DFT results

Task: estimate the DFT (PBEsol) result for AlNi2Zr (Fm-3m, cubic) (constrained to the ZrNi2Ga lattice).
Answer: avg. NN distance r_NN 2.612 Å and average of the 8 shortest interatomic distances from the Al site 2.612 Å

Q: What does DFT-LDA give for orthorhombic SiS2 (-2.4% biaxial strain parallel to (100))?
A: The cell volume per atom is 21.8 Å³/atom.
Measurements on unstrained SiS2 (Ibam) find a volume of 24.65 Å³/atom (diffraction).

Task: estimate the DFT (PBEsol) result for CdTe.
Answer: cell volume per atom 34.2 Å³/atom
Experimentally, CdTe (F-43m) has a volume of 34.01 Å³/atom (diffraction).

Task: estimate the EAM (force field) result for Al5TaTi2 (P4/mmm, tetragonal).
Answer: minimum optical phonon frequency ω_min at the Γ point (imaginary modes negative) 80.01 1/cm

Q: What does PET-MAD-S 1.6 (machine-learned potential) give for zincblende BeS (F-43m, cubic)?
A: The cell volume per atom is 14.4 Å³/atom.

Task: estimate the optB88-vdW result for CuAgIrRu (P3m1, trigonal).
Answer: enthalpy of formation 0.17 eV/atom

Task: estimate the r2SCAN meta-GGA result for SnSi3 (Fmm2, orthorhombic) (+1% biaxial strain parallel to (001)).
Answer: lattice parameter along the a axis 4.064 Å, lattice constant b 9.736 Å, unit-cell parameter c 10.10 Å, mass per unit volume 3.372 g/cm³, avg. NN distance r_NN 2.426 Å and shortest Si–neighbor distance in the first coordination shell 2.380 Å

Q: What does DFT (PBEsol) give for Cd2STe (P-4m2, tetragonal) (+0.75% biaxial strain parallel to (001))?
A: The transverse sound velocity v_t of the polycrystalline aggregate is 1.660 km/s and the Debye temperature (elastic) is 180.3 K.

Task: estimate the r2SCAN meta-GGA result for cubic double perovskite WMgPb2O6.
Answer: mass per unit volume 9.407 g/cm³, avg. NN distance r_NN 2.119 Å, lattice parameter along the a axis 7.976 Å and average of the 12 shortest interatomic distances from the Pb site 2.821 Å
In the lab, WMgPb2O6 (C2221) shows a density of 9190 kg/m³.

Q: What does DFT (PBE) give for AlSb ([001]–[110] shear strain: +1.8%)?
A: The hole effective mass m_h* harmonically averaged over directions is 0.170 m₀, the E_strain is 1.112 meV atom⁻¹ and the shear stress τ is 0.654 GPa.
In the lab, unstrained AlSb (zincblende, F-43m) shows a hole mass of 0.4 m_e (300 K).

Q: What does DFT (PBEsol) give for MoTaN (P3m1, trigonal)?
A: The intrinsic resistivity at 300 K is 32.8 uOhm cm.

Q: What does HSEsol give for rocksalt KBr?
A: The calculated E_g is 5.57 eV.
When it is measured, the band gap is 7.4 eV.

Task: estimate the PW91 result for YLaS2 (P4/mmm, tetragonal).
Answer: electronic DOS in a window of about ±0.4 eV centered on the Fermi energy 0.502 states/eV per atom

Task: estimate the PW91 result for InP (+1% biaxial strain parallel to (111)) (remark: doubtful: the gap is so narrow that the bands may be inverted).
Answer: effective mass of electrons 0.03 m₀
As measured, unstrained InP (zincblende, F-43m) has an electron mass of 0.077 m_e (300 K).

Task: estimate the DFT (PBE) result for HgPbO2 (R-3m, rhombohedral) (constrained to the BaHgO2 lattice).
Answer: minimum optical phonon frequency ω_min at the Γ point (imaginary modes negative) -44.64 1/cm

Task: estimate the BLYP result for MgSiO3 ilmenite (pressure: 3 GPa).
Answer: effective mass of electrons 0.40 m₀

Task: estimate the AM05 result for ZnSe (+1.5% biaxial strain parallel to (001)).
Answer: effective mass of electrons 0.10 m₀
As measured, unstrained ZnSe (F-43m) has an electron mass of 0.13 m_e.

Q: What does DFT (PBEsol) give for B2NP (I-42d) (+1.5% biaxial strain in the (110) plane)?
A: The Hill-averaged Poisson ratio is 0.131, the aggregate compressional wave velocity V_P is 12.64 km/s, the transverse sound velocity v_t of the polycrystalline aggregate is 8.237 km/s and the Debye temperature (elastic) is 1306 K.

Q: What does DFT (PBEsol) give for Zr2CB (P-3m1, trigonal)?
A: The directionally averaged resistivity–mean free path product is 11.69 10⁻¹⁶ Ω m², the in-plane ρλ product is 15.90 10⁻¹⁶ Ω m², the ρλ along the c-axis is 7.639 10⁻¹⁶ Ω m², the Hill-averaged Poisson ratio is 0.262, the aggregate compressional wave velocity V_P is 7.440 km/s and the transverse sound velocity v_t of the polycrystalline aggregate is 4.228 km/s.

Task: estimate the DFT (PBEsol) result for C15 V2Zr (Fd-3m, cubic) (remark: without LO-TO splitting).
Answer: ω_max(Γ) 255 1/cm

Task: estimate the PET-OMat-S (machine-learned potential) result for AlWN2 (P3m1, trigonal).
Answer: shear modulus (VRH average) 87.92 GPa, isotropic Young's modulus in the Voigt–Reuss–Hill (VRH) scheme 234.5 GPa, elastic stiffness coefficient c11 333.6 GPa, elastic stiffness coefficient c12 184.9 GPa, elastic stiffness coefficient c13 149.6 GPa and elastic stiffness coefficient c33 495.6 GPa

Task: estimate the LAK result for AlNb3 (Immm, orthorhombic).
Answer: electronic DOS in a window of about ±0.2 eV centered on the Fermi energy 0.869 states/eV per atom and average Fermi velocity 3.552 10⁵ m/s

Q: What does rev-vdW-DF2 give for SnPb2S2Se (P-3m1, trigonal)?
A: The enthalpy of formation is -0.60 eV/atom.

Task: estimate the DFT (PBEsol) result for SiGe (P-3m1).
Answer: elastic stiffness coefficient c44 42.40 GPa, Hill-averaged Poisson ratio 0.232, estimated Vickers hardness (empirical correlation) 7.946 GPa, aggregate compressional wave velocity V_P 6.197 km/s, transverse sound velocity v_t of the polycrystalline aggregate 3.660 km/s and Debye temperature (elastic) 435.6 K

Q: What does r2SCAN meta-GGA give for Al2NP (R-3m, rhombohedral)?
A: The enthalpy of formation is -0.51 eV/atom.

Task: estimate the PET-OMAD-S (machine-learned potential) result for tetragonal MgF2.
Answer: cell volume per atom 11.0 Å³/atom
Measurements on it find a volume of 10.88 Å³/atom (diffraction).

Q: What does HSE06@PBE give for rocksalt PbSe?
A: The calculated smallest direct gap is 0.564 eV.
Experimentally, it has a smallest direct gap of 0.29 eV (rocksalt, 300 K).

Q: What does DFT (PBEsol) give for NbN (P-62m, hexagonal)?
A: The cell volume per atom is 11.2 Å³/atom.
In the lab, NbN (Fm-3m) shows a volume of 10.57 Å³/atom (diffraction).

Task: estimate the DFT (PBEsol) result for PtS (P42/mmc) (-3% biaxial strain in the (001) plane).
Answer: cell volume per atom 17.7 Å³/atom
As measured, unstrained PtS (P42/mmc) has a volume of 18.36 Å³/atom (diffraction).

Task: estimate the r2SCAN meta-GGA result for Al3P2As (I-4m2) (on the lattice of Ga3P2As).
Answer: hole effective mass m_h* harmonically averaged over directions 0.334 m₀

Q: What does PBEsol on HSE06 bands + spin-orbit coupling give for MgHgS2 (P-4m2) (-3% uniaxial strain along [001]) (remark: doubtful)?
A: The isotropically averaged electron mobility μ_e at 300 K is 216.5 cm² V⁻¹ s⁻¹, the electron mobility along the stress direction at 300 K is 212.2 cm² V⁻¹ s⁻¹ and the mean electron mobility transverse to the applied stress at 300 K is 218.6 cm² V⁻¹ s⁻¹.

Task: estimate the r2SCAN meta-GGA result for AuGa2 (Fm-3m) (at 10 GPa) (remark: without LO-TO splitting).
Answer: ω_max(Γ) 182 1/cm